First-principles data

At the MS-B86bl level, Cr₂Te₃ (R3̄) shows a total magnetic moment per atom of 1.21 Bohr magnetons per atom. In the lab, CrTe1.5 (alloy, P-31c) shows a saturation moment per atom of 0.72 μB (5 K, magnetisation isotherm). According to PBEsol+DMFT, CoMn₂Ni₃Pt₂ (Amm2) has a largest paramagnetic-state d-shell local moment at long times of 3.691 μ_B and a largest equal-time local magnetic moment of any d shell of 3.831 μ_B. At the DFT (LDA) level, Na2VS2F (C2/m) shows a calculated E_gap of 0.00 eV. According to DFT-r2SCAN, GaAlSTeSe (P1) (-1% biaxial strain in the (100) plane) has a maximum first-shell Ga–neighbour separation r_max of 2.655 angstrom and an εzz (z normal to the (100) plane) of 0.351 %. At the SevenNet-0 (machine-learned potential) level, K4AuH3 (Fmmm) shows an E_f of -0.16 eV/atom. According to DFT-r2SCAN, CdPbSTe (R3m) (at 0.5 GPa) has a unit cell dimension a of 4.249 angstrom, a c lattice constant of 41.44 angstrom, a calculated density of 7.372 g/cm3 and a nearest-neighbor distance averaged over all atoms of 2.948 angstrom. According to rVV10, CHN₅O₃ (Cc) (-0.8% uniaxial strain along [001]) (remark: doubtful) has a hole conductivity effective mass (directional harmonic mean) of 4.290 m0. According to GW (G0W0 from r2SCAN), C₃H₂₀Cl₂N₂O₅Pt (P1̄) (at 0.5 GPa) has a calculated direct gap Eg,dir of 4.738 eV.